When PbZnAuCuSe4 in I-4 is calculated with BEEF-vdW, the computed band gap is 0.0 eV.
When PdNiCa2 in Fm-3m (cell parameters taken from Ca2PtPd) is calculated with HSE06 hybrid DFT (remark: doubtful: the cells may be in different spin or electronic states, so their differences needn't come from the stated change; without LO-TO splitting), the ω_max(Γ) is 208 cm⁻¹.
We ran HSE06 hybrid DFT on Al2InW in I4/mmm and found that its formation energy per atom is 0.2 eV/atom.
We ran GGA-PBEsol on CaSrOTe in P63mc and found that its static εr is 11.
We ran PBEsol+DMFT on TiScP2 in I41/amd and found that its largest lasting magnetic moment of any d shell in the paramagnetic regime is 0.170 μB, its maximum short-time (τ = 0) d-shell moment is 1.585 μB and its ratio of the quasiparticle effective mass to the band mass is 1.159.
When In3AlP2AsSb in P1 ([010] axis strained uniaxially by +2%) is calculated with r2SCAN meta-GGA (remark: without LO-TO splitting), the ω_max(Γ) is 401 cm⁻¹.
When ordered GaBr0.5Cl0.5 in Amm2 is calculated with PBEsol0, the computed band gap is 1.5 eV.
When Al6ScInN8 in P3m1 is calculated with r2SCAN meta-GGA, the softest optical mode frequency at q = 0 (negative if unstable) is 57.07 cm⁻¹, the mean phonon thermal conductivity κph at a temperature of 300 K is 69.25 W m-1 K-1, the lattice contribution to the thermal conductivity normal to the c axis at 300 K is 96.07 W m-1 K-1 and the κl,avg (300 K, no isotope scattering) is 69.39 W m-1 K-1.
We ran r2SCAN meta-GGA on NiPtAl2 in P4/mmm (on the lattice of RuPtAl2) and found that its softest optical mode frequency at q = 0 (negative if unstable) is 106.3 cm⁻¹.
When In3NaP2Te2 in P-4m2 (-2% isotropic strain within the (001) plane) is calculated with HSE06 hybrid DFT, the (001) out-of-plane strain is 1.893 %.
When ZnSnSb2 in Cm is calculated with r2SCAN+SOC, the computed band gap is 0.0 eV. Experimentally, ZnSnSb2 (phase not stated) has a band gap of 0.4 eV (298 K).
We ran r2SCAN+D3(BJ) on PdSe2Br6 in P-1 and found that its softest optical mode frequency at q = 0 (negative if unstable) is 36.94 cm⁻¹.
When GaIr2Hf in I4/mmm is calculated with GGA-PBEsol, the direction-averaged resistivity scaling figure of merit (ρ0λ) is 14.43 10⁻¹⁶ Ω m², the bulk resistivity × MFP, basal plane is 60.86 10⁻¹⁶ Ω m², the ρ × λ parallel to the c axis is 5.712 10⁻¹⁶ Ω m², the Poisson's ratio (Voigt–Reuss–Hill average) is 0.326, the vL (polycrystal) is 4.618 km/s and the isotropic aggregate VS is 2.347 km/s.
We ran r2SCAN meta-GGA on HfTi5W2Zn4 in I4/mmm and found that its density is 9.037 g/cc, its mean nearest-neighbour (NN) spacing is 2.732 angstrom, its unit cell dimension a is 4.524 angstrom, its c is 18.80 angstrom and its ⟨dNN⟩ (Hf site, 8-fold coordination) is 2.807 angstrom.
We ran AM05 on Ru in Pm-3n and found that its computed band gap is 0.0 eV. In the lab, Ru (phase not stated) shows a band gap of 0 eV (a metal, no gap).
We ran evGW0@r2SCAN on wurtzite ZnTe in P63mc (-1.2% biaxial strain in the (0001) plane) and found that its computed direct gap Eg,dir is 2.625 eV. As measured, ZnTe (P63mc) has a band gap of 2.3 eV (nanostructure, micro-photoluminescence of single nanowires at room temperature).
We ran DFT-LDA on VTaMo2C4 in R-3m (cell parameters taken from Ti2TaVC4) and found that its electronic density of states near the Fermi level (within about 0.2 eV) is 0.535 states/eV per atom.
When Ga4BP5 in R3m is calculated with r2SCAN meta-GGA, the computed direct gap Eg,dir is 0.948 eV.
When Al2NiTi in Cmcm is calculated with r2SCAN meta-GGA, the resistivity ρ at 300 K is 30 uOhm cm.
When Ag3SbO4 in P-43n is calculated with AM05, the formation energy per atom is -0.4 eV/atom.
We ran r2SCAN+D3(BJ)-ATM on Rb2PdCd2Cl8 in C2/m (remark: doubtful) and found that its conduction-band effective mass is 2.99 m₀.
We ran r2SCAN meta-GGA on In3Pd2 in P-3m1 ([11-20] axis strained uniaxially by +1%) (remark: doubtful: the k-mesh, or the interpolation on it, may be too coarse; without LO-TO splitting) and found that its ω_max(Γ) is 176 cm⁻¹.
We ran HSE06 hybrid DFT on OsNbLiGe in F-43m and found that its computed direct gap Eg,dir is 2.092 eV and its mh* (harmonic average over directions) is 0.427 m₀.
We ran r2SCAN50+SOC on ordered BaS0.25Se0.75 in R-3m (cell parameters taken from Pb4SSe3) and found that its computed band gap is 4.5 eV.
We ran HSE06 hybrid DFT on strontium metasilicate (SrSiO3) in P212121 and found that its computed direct gap Eg,dir is 6.609 eV.
We ran GGA-PBEsol on Al5NP4 in Imm2 and found that its V/N is 18 A^3/atom.
When ZnCdMg2Te4 in Cm ([010] axis strained uniaxially by +1.5%) is calculated with GGA-PBEsol, the static εr is 10.
When calcium metavanadate (CaV2O6) in C2/m is calculated with r2SCAN meta-GGA, the softest optical mode frequency at q = 0 (negative if unstable) is 113.1 cm⁻¹, the average ε∞ is 3.743 and the direction-averaged n(0) is 1.935.
When Sc2AsTe in R-3m is calculated with r2SCAN meta-GGA, the electronic density of states near the Fermi level (within about 0.2 eV) is 0.460 states/eV per atom, the average Fermi velocity is 4.764 10⁵ m/s, the orientationally averaged unscreened plasma frequency is 3.751 eV, the intraband plasma frequency ωp (E ∥ ab) is 4.210 eV, the Drude ħω_p (c-axis component) is 2.600 eV and the direction-averaged resistivity scaling figure of merit (ρ0λ) is 18.20 10⁻¹⁶ Ω m².
When K2InBiBr6 in R3 is calculated with revTPSS (remark: doubtful: it includes the strain energy of another functional's geometry), the formation energy per atom is -1.2 eV/atom.
When Ga3SbNAs3 in Amm2 is calculated with PET-MAD-S 1.6 (machine-learned potential), the V/N is 21 A^3/atom.
We ran GGA-PBEsol on ordered Ga0.4Al0.6N in R3m and found that its formation energy per atom is -1.1 eV/atom.